Crystal & Symmetry & Case & Functional & Remark & Result & lab value \\
\hline
AlZrC$_{2}$ & P4/mmm, No. 123 & - & DFT-PBEsol & - & D(E) averaged from about 0.2 eV below to about 0.2 eV above E$_{F}$ 0.597 states/eV per atom; mean Fermi velocity ⟨v$_{F}$⟩ 4.509 10⁵ m/s & - \\
Zn$_{2}$Mg$_{3}$S$_{5}$ & I4/mmm, No. 139 & neutral vacancy on the S sublattice (next to 4 Mg and 2 Zn), 50-atom cell & DFT-PBE & doubtful & theoretical E$_{LUMO}$ − E$_{HOMO}$ 0.101 eV & - \\
Sn$_{2}$SSe(100) surface & Pmn2$_{1}$, No. 31 & 6.2 Å film & DFT-PBE & - & average nearest-neighbor distance ⟨d$_{NN}$⟩ 2.570 Å; vertical distance between the film's topmost and bottommost nuclei 3.970 Å; minimum atomic pair distance r$_{min}$ 2.418 Å & - \\
ZnSiO3 & C2/m & (100) surface, 10.0 Å film & revPBE & doubtful: it includes the strain energy of another functional's geometry & surface energy 1.41 J m-2 & - \\
tetragonal Ni$_{2}$BaAs$_{2}$ & - & - & PET-OMat-S (machine-learned potential) & - & volume 20.3 A^3/atom & - \\
AgKTe(100) surface & P4/nmm, No. 129 & 14.2 Å film & DFT-PBE & - & ionization potential 3.51 eV & - \\
PtK$_{2}$F$_{6}$(10$\bar{1}$0) surface & P$\bar{3}$m1, No. 164 & 10.2 Å film & DFT-r2SCAN & doubtful: it includes the strain energy of another functional's geometry & surface energy 0.24 J m-2 & - \\
AlLaSi & I4$_{1}$md, No. 109 & neutral La-on-Al antisite defect, 30-atom cell, from the pure elements & DFT-PBEsol & - & defect formation energy 2.45 eV & - \\
hcp Cu(10$\bar{1}$0) surface & - & 8.7 Å film & DFT (LDA) & doubtful: it includes the strain energy of another functional's geometry & surface energy 1.83 J m-2 & Cu (Fm-3m): mean surface energy = 1.65 J/m² (solid-vapor) \\
Al$_{4}$P$_{3}$As & Cm, No. 8 & - & HSE06@PBE & - & theoretical band gap 2.16 eV & - \\
PbGe$_{2}$ & P$\bar{6}$m2, No. 187 & - & DFT-PBE & - & E$_{form}$ 0.24 eV per atom & - \\
2H-SiC & - & Si-site Ga, 5.56% Ga & revPBE & doubtful & M$_{tot}$ per cell 0.333 μ_B; maximum atom-resolved spin moment 0.028 μ_B & - \\
Al$_{2}$Ga$_{2}$Sb$_{3}$As & Fmm2, No. 42 & - & PET-MAD-S 1.6 (machine-learned potential) & - & arithmetic mean of the Voigt and Reuss shear moduli 30.59 GPa; Hill Young's modulus E$_{H}$ 77.15 GPa; Γ-point frequency of the computational cell's topmost phonon branch 339.7 1/cm; alloy formation enthalpy from the P$\bar{4}$m2 parent compounds GaAlSb$_{2}$ and GaAlAs$_{2}$ 14.52 meV/atom & - \\
rutile TiO$_{2}$(100) surface & P4$_{2}$/mnm, No. 136 & 11.5 Å film & optB86b-vdW & - & ionization potential 7.81 eV & TiO2 (P42/mnm): ionisation energy = 7.67 eV (single crystal, (110) face, UPS work function plus XPS valence-band edge) \\
AlInN$_{2}$ & I$\bar{4}$2d, No. 122 & under +1.2% of biaxial strain in the (001) plane (on the ordered crystal's own axes) & DFT-HSE06 & - & theoretical largest energy gap near the Fermi level 2.460 eV; theoretical E$_{LUMO}$ − E$_{HOMO}$ 2.460 eV & Al0.5In0.5N (alloy, wurtzite, P63mc): optical gap = 2.56 eV (film, sputtered on sapphire, degenerate n-type 10^20-10^21 cm-3, Burstein-Moss shifted) \\
alpha-SnO & P4/nmm & neutral O vacancy, under +0.5% of biaxial strain in the (001) plane, 32-atom cell, O-rich & PBE+D3(BJ) & - & defect formation energy 3.86 eV & - \\
W2MoS6 & - & neutral Mo-on-S antisite (next to 2 Mo and 1 W) in a sheet, 27-atom cell & DFT-PBEsol & doubtful & ionization potential 5.13 eV & - \\
In$_{5}$PAs$_{4}$ & R3m, No. 160 & - & SevenNet-l3i5 (machine-learned potential) & - & lowest zone-centre optic mode frequency (negative when imaginary) 32.55 1/cm & - \\
AlGaAsSb & P3m1, No. 156 & Al-site Cd, 1 in 9 & DFT-HSE06 & - & M$_{tot}$ per cell 1 μ_B; maximum atom-resolved spin moment 0.078 μ_B & - \\
Ga$_{2}$GeTe(11$\bar{2}$0) surface & R3m, No. 160 & 8.3 Å film & PBE+D3(BJ) & - & electron affinity (EA) 4.05 eV & - \\
Na2TaNbO6 & R3 & - & DFT-PBE & - & transverse wave speed c$_{T}$ in a polycrystalline solid 2.718 km/s; Debye temperature Θ$_{D}$ from the average sound velocity 380.9 K & - \\
MoO2 & - & (100) film, about 9 Å thick, with Se for the outermost O & DFT-PBEsol & doubtful & magnetic moment 0.32 μ_B/atom & - \\
Heusler ScCu2In & Fm-3m & (110) surface, 9.1 Å film & PET-OMat-S (machine-learned potential) & - & surface energy 1.26 J m-2 & - \\
trigonal Se & P3221 & neutral Li interstitial, 27-atom cell & PBE+D3(BJ) & - & largest displacement of a host atom 0.268 Å & - \\
ZrHfMg$_{4}$O$_{8}$ & C2/m, No. 12 & neutral Hf-on-Mg antisite defect (4-fold site), 28-atom cell, from the pure elements & vdW-DF2 & doubtful: it includes the strain energy of another functional's geometry & defect formation energy 2.52 eV & - \\
Ni$_{3}$Pd$_{2}$Pt$_{3}$Si$_{4}$ & Pm, No. 6 & - & DFT-r2SCAN & - & D(E) averaged from about 0.4 eV below to about 0.4 eV above E$_{F}$ 0.193 states/eV per atom & - \\
Os$_{2}$LaSi$_{2}$(100) surface & I4/mmm, No. 139 & 8.4 Å film & DFT-PBEsol & - & vacuum work function 4.30 eV & - \\
SiGe(100) surface & Iba2, No. 45 & 6.8 Å film, hydrogen-capped & SevenNet-l3i5 (machine-learned potential) & - & surface energy referenced to the bulk and molecular H$_{2}$ 0.215 J m-2 & - \\
Al$_{3}$Ga$_{2}$As$_{5}$ & Cm, No. 8 & - & DFT-r2SCAN & - & volume 22.8 A^3/atom & - \\
Li3Au & Fm-3m & - & DFT (LDA) & - & D(E) averaged from about 0.4 eV below to about 0.4 eV above E$_{F}$ 0.335 states/eV per atom & - \\
InAlP$_{2}$ & P$\bar{4}$m2, No. 115 & - & HSE06@PBE & - & theoretical band gap 2.29 eV & In0.5Al0.5P (zincblende random alloy, F-43m): smallest direct gap = 2.6 eV (film, low-temperature optical absorption) \\
Cd₃SSeTe(010) surface & Imm2 & slab thickness = 8.8 Å & HSE06@PBE & - & ionization potential 5.91 eV & - \\